According to r2SCAN+rVV10, PdSe in R-3m has a volume of 19.3 Å³/atom. When PdSe (P42/mbc) is measured, the volume is 19.50 Å³/atom (153 K, diffraction). At the r²SCAN level, PdCrTe2 in P-3m1 shows a shear modulus of 20 GPa and a Young's modulus of 54 GPa. According to r²SCAN, the (112) surface of SrLa2Te4 in I-42d has a surface energy of 0.49 J/m2. At the r²SCAN level, GeO2 in I-42d shows an energy of formation of -1.75 eV/atom. As measured, GeO2 (phase not stated) has a formation enthalpy of -580 kJ/mol (298 K). According to r2SCAN+rVV10, GeS6Ti2Zn in Imma has a density of 3.67 g/cm³, an energy above competing phases of 37 meV/atom and a cohesive energy of 4.53 eV/atom. At the r2SCAN+rVV10 level, As3Fe2Ta in Pnma shows an energy of formation of -0.11 eV/atom. At the r2SCAN+rVV10 level, cubic perovskite O3SrV (remark: the magnetic order is undecided) shows a largest atomic moment of 0.82 μB, a magnetisation of 0.21 T, a size of the spin polarisation at Fermi level of 98 % and a lead of parallel spins over the best other order of 2 meV per magnetic atom. At the HSE06 level, Ba4Mn2O11Ti2 in P42/mmc shows a theoretical band gap of 1.71 eV. At the HSE06 level, O2Ta in P21/c shows a theoretical least direct gap of 1.33 eV. When O2Ta (P42/mnm) is measured, the band gap is 0.3 eV (film, spectroscopic ellipsometry). At the r²SCAN level, AlLa2N5W in P4/nmm shows an energy of formation of -1.15 eV/atom. According to r2SCAN+U, O6Si2V in C2/c has a theoretical band gap of 1.03 eV. At the r2SCAN+rVV10 level, GeSe5Y5 in C2/m shows a volume of 26.0 Å³/atom. At the r2SCAN+rVV10 level, NbRuSe4 in P2/m shows a volume of 21.1 Å³/atom. According to r2SCAN+rVV10, Al2Co2S5 in Pm has an energy of formation of -0.91 eV/atom. At the r2SCAN+U level, FeGaO3 in P63/mmc shows a density of 5.49 g/cm³ and an energy above competing phases of 123 meV/atom. In the lab, FeGaO3 (orthorhombic, Pna21) shows a density of 5.53 g/cm³ (single crystal, X-ray density, Ga(2-x)Fe(x)O3 with x near 1, X-ray diffraction). According to r2SCAN+rVV10, BiCrMg2 in P4mm has a volume of 21.6 Å³/atom.